{"compound": "wurtzite aluminum nitride", "system": "at 15 GPa", "method": "PET-OMAD-S (machine-learned potential)", "bulk modulus [GPa]": 255, "expt.": "AlN (wurtzite, P63mc) at ambient pressure: bulk modulus 202 GPa"}
{"compound": "LiRuIn2", "space_group": "Fm-3m", "method": "DFT-PBEsol", "bulk modulus [GPa]": 109}
{"compound": "Ta2VWC2", "space_group": "P3m1", "method": "DFT-r2SCAN", "bulk modulus [GPa]": 272}
{"compound": "boron nitride", "space_group": "P-6m2", "method": "rev-vdW-DF2", "bulk modulus [GPa]": 138, "expt.": "BN (zinc blende, F-43m): bulk modulus 400 GPa (300 K)"}
{"compound": "HfZrTiN3", "space_group": "I4mm", "method": "PET-OMAD-S (machine-learned potential)", "bulk modulus [GPa]": 249}
{"compound": "ScInAlN3", "space_group": "P3m1", "system": "+3% uniaxial strain along [0001]", "method": "DFT-PBEsol", "bulk modulus [GPa]": 195}
{"compound": "Ru2Al3", "space_group": "I4/mmm", "method": "PET-OMAD-S (machine-learned potential)", "bulk modulus [GPa]": 179}
{"compound": "Hf2WCN2", "space_group": "P3m1", "method": "DFT-r2SCAN", "bulk modulus [GPa]": 287}
{"compound": "NiRuAl2", "space_group": "Fm-3m", "method": "PET-OMAD-S (machine-learned potential)", "bulk modulus [GPa]": 183}
{"compound": "PtCu2Al", "space_group": "P-3m1", "method": "DFT-PBEsol", "bulk modulus [GPa]": 174}
{"compound": "niobium", "space_group": "Im-3m", "method": "PET-OMAD-S (machine-learned potential)", "bulk modulus [GPa]": 147, "expt.": "bulk modulus 169 GPa (bcc)"}
{"compound": "NbTiN2", "space_group": "R3m", "method": "DFT-PBEsol", "bulk modulus [GPa]": 228}
{"compound": "TaW2Nb", "space_group": "F-43m", "method": "PET-OMAD-S (machine-learned potential)", "bulk modulus [GPa]": 226}
{"compound": "Hf2TiC3", "space_group": "P-3m1", "method": "DFT-r2SCAN", "bulk modulus [GPa]": 247}
{"compound": "HfMoSi", "space_group": "P3m1", "method": "PET-OMAD-S (machine-learned potential)", "bulk modulus [GPa]": 147}
{"compound": "W2Al3", "space_group": "I4/mmm", "method": "PET-OMat-S (machine-learned potential)", "bulk modulus [GPa]": 153}
{"compound": "diamond cubic silicon", "space_group": "Fd-3m", "method": "DFT-PBEsol", "bulk modulus [GPa]": 94, "expt.": "bulk modulus 98 GPa (cubic diamond, 298 K)"}
{"compound": "Nowotny–Juza LiMgAs", "method": "DFT-PBEsol", "bulk modulus [GPa]": 49}
{"compound": "rock-salt ScAs", "space_group": "Fm-3m", "method": "DFT-PBE", "bulk modulus [GPa]": 86}
{"compound": "ferroelectric sodium nitrite", "system": "+0.75% [010]/[100] shear strain", "method": "DFT-PBEsol", "bulk modulus [GPa]": 27, "expt.": "unstrained NaNO2 (Imm2): bulk modulus 21.9 GPa (single crystal, X-ray diffraction in a diamond anvil cell)"}
{"compound": "TiTaMo2", "space_group": "Fm-3m", "method": "DFT-PBEsol", "bulk modulus [GPa]": 214}
{"compound": "lead", "space_group": "Fm-3m", "method": "DFT-PBEsol", "bulk modulus [GPa]": 48, "expt.": "bulk modulus 46 GPa (fcc)"}
{"compound": "zinc-blende cadmium telluride", "method": "DFT-PBE", "bulk modulus [GPa]": 36, "expt.": "bulk modulus 42.9 GPa"}
{"compound": "TaNb", "space_group": "Pm-3m", "method": "PET-OMAD-S (machine-learned potential)", "bulk modulus [GPa]": 160}
{"compound": "ZnCS3", "space_group": "R-3c", "method": "MACE-MPA-0 (machine-learned potential)", "bulk modulus [GPa]": 60}
{"compound": "Nb2Hf2C3", "space_group": "I4/mmm", "method": "DFT-r2SCAN", "bulk modulus [GPa]": 234}
{"compound": "KLiSe", "space_group": "P4/nmm", "method": "PET-OMAD-S (machine-learned potential)", "bulk modulus [GPa]": 25}
{"compound": "A-type Y2O3", "space_group": "P-3m1", "method": "DFT-PBEsol", "bulk modulus [GPa]": 151, "expt.": "Y2O3 (Ia-3): bulk modulus 149.5 GPa (single crystal, Brillouin scattering)"}
{"compound": "VZrCSi", "space_group": "P4/mmm", "method": "DFT-PBEsol", "bulk modulus [GPa]": 172}
{"compound": "Ta2MoN3", "space_group": "P-6", "method": "DFT-r2SCAN", "bulk modulus [GPa]": 311}
{"compound": "MgZn2O3", "space_group": "I-4m2", "system": "under uniaxial strain of +4.5% in the [001] direction", "method": "DFT-PBEsol", "bulk modulus [GPa]": 133}
{"compound": "Ru3Ni", "space_group": "P-6m2", "method": "DFT-PBEsol", "bulk modulus [GPa]": 307}